Computed values

Within HSE06@PBE, Sn2SSe [Pmc21] is found to have a calculated band gap of 1.04 eV. Within DFT-LDA, the β-CoAl(110) surface (12.0 Å thick) (remark: doubtful: it includes the strain energy of another functional's geometry) is found to have a surface energy of 2.53 J/m2. Within DFT-LDA, the neutral point defect V(Ge) in Mg2GeSiO6 [R3, no. 146] (40-atom host supercell) is found to have a net spin moment of the cell of 3.999 μB and a largest spin moment on one atom of 0.452 μB. A sheet of MgP2SnS6 [C2] (1 layer) was studied in rev-vdW-DF2, where its ionization energy equals 5.93 eV. The neutral point defect V(Y) (site 2 of 3) in Y3Sc4InN8 [Pmmm, no. 47] (32-atom host supercell, chemical potentials taken from the elemental phases) was studied in SevenNet-l3i5+D3(BJ) (machine-learned potential), where its formation energy equals 8.37 eV. Within rev-vdW-DF2, a sheet of MoSSe [P-3m1, no. 164] (1 monolayer) (remark: doubtful) is found to have an ionization energy of 5.48 eV. PdCd3 [Pm-3m, no. 221] was studied in DFT (PBE), where its density of states within about 0.4 eV of the Fermi level equals 0.320 states/eV per atom. Within DFT (PBEsol), the point defect P(O) (next to 2 Si) in GeSiN2O [Cm, no. 8] (site fraction 1/6) is found to have a net spin moment of the cell of 1 μB and a largest spin moment on one atom of 0.316 μB. Within r2SCAN meta-GGA, a neutral Si vacancy (next to 1 Co, 1 Ir, 2 Ni and 6 Si) in IrCoNiSi6 [Imm2] (36-atom cell, from the pure elements) (remark: doubtful: it includes the strain energy of another functional's geometry) is found to have a formation energy of 2.03 eV. Within DFT-LDA, the neutral point defect V(Cl) in CsKTeCl6 [F-43m, no. 216] (36-atom host supercell, chemical potentials taken from the elemental phases) (remark: doubtful: it includes the strain energy of another functional's geometry) is found to have a formation energy of 1.99 eV. Within WC, the Sc3InN4(11-20) surface [R-3m, no. 166] (8.0 Å thick) is found to have a calculated smallest direct gap of 0.528 eV. Within GFN1-xTB (tight binding), TiWMoReS8 [Pmm2] (remark: doubtful: it relaxed to a cell whose proportions differ from the given one's by over 8%) is found to have a volume of 16.7 Å³/atom. the MnAs(001) surface [Pnma, no. 62] (11.9 Å thick) was studied in DFT (PBEsol), where its mean distance to the nearest neighbour equals 2.356 Å, its distance between the film's outermost nuclei equals 11.21 Å and its shortest distance between two atoms equals 2.316 Å. A sheet of CrPS4 [C2/m] (1 layer) was studied in HSE06 hybrid DFT, where its calculated band gap equals 2.20 eV. Measurements on bulk CrPS4 (C2/m) find an optical gap of 1.4 eV (optical absorption edge). the NaLiAsPN4(100) surface [I-4, no. 82] (9.9 Å thick) was studied in DFT (PBEsol), where its surface energy equals 1.75 J/m2. Within HSE06 hybrid DFT, LiSbTe2 [R-3m, no. 166] is found to have a calculated smallest direct gap of 1.063 eV. CoNi4Al5 [P4/mmm] was studied in MEAM (force field), where its elastic constant C44 equals 118.2 GPa, its Poisson's ratio (Hill average) equals 0.287, its longitudinal speed of sound in a polycrystal equals 6.619 km/s, its transverse speed of sound in a polycrystal equals 3.617 km/s and its elastic Debye temperature equals 526.1 K. Within optB88-vdW, the AgAl(11-20) surface [R-3m, no. 166] (5.8 Å thick) is found to have a work function of 4.21 eV. Within PBE+D3(BJ), a sheet of ZrSnSe4 [P2/m, no. 10] (1 monolayer) is found to have a work function of 5.82 eV. The (11-20) surface of BeGeAs2 [R3m] (7.6 Å film) was studied in DFT-LDA, where its electron affinity equals 4.97 eV. Within DFT (PBEsol), HfN [P63/mmc] is found to have a lattice constant a of 3.120 Å and a lattice constant c of 5.379 Å. the LiAlO2(001) surface [P41212, no. 92] (9.4 Å thick) was studied in DFT (PBEsol), where its ionization energy equals 6.35 eV. The point defect Sb(W) (site 1 of 3) in TaW3S4Se4 [P3m1, no. 156] (site fraction 1/9) was studied in DFT-LDA, where its density of states within about 0.4 eV of the Fermi level equals 0.278 states/eV per atom. A sheet of HfSn3S8 [C2/m, no. 12] (2-layer slab) was studied in rev-vdW-DF2, where its ionization energy equals 6.75 eV. Within rev-vdW-DF2, a sheet of TaS2 [R-3m] (1 layer) is found to have a density of states within about 0.2 eV of the Fermi level of 0.526 states/eV per atom. Within optB88-vdW, the point defect As(Se) in Ga2SeS [P-6m2, no. 187] (site fraction 1/8) (remark: doubtful: it includes the strain energy of another functional's geometry) is found to have a substitution energy of 1.58 eV. A neutral As-on-Rh antisite in CeRhAs [Pnma] (24-atom cell) was studied in DFT-LDA, where its calculated gap between filled and empty levels equals 0.000 eV. Within PBE+D3(BJ), a sheet of 2H-PbI2 [P-3m1, no. 164] (3-layer slab) is found to have an electron affinity of 3.84 eV. Within r²SCAN+D3(BJ), Mo2S3Te [Cm, no. 8] is found to have a mean electron effective mass of 0.61 m_e. Within rSCAN, the IrCuGe2(010) surface [Pnnm, no. 58] (13.1 Å thick) (remark: doubtful: it includes the strain energy of another functional's geometry) is found to have a surface energy of 1.22 J/m2. The point defect P(S) (site 2 of 2) in 4H-SnS2 (site fraction 1/16) was studied in PBE+D3(BJ) (remark: doubtful), where its net spin moment of the cell equals 0.999 μB. The (100) surface of BaSi [Cmcm] (7.6 Å film) was studied in DFT (PBE), where its surface energy equals 0.79 J/m2.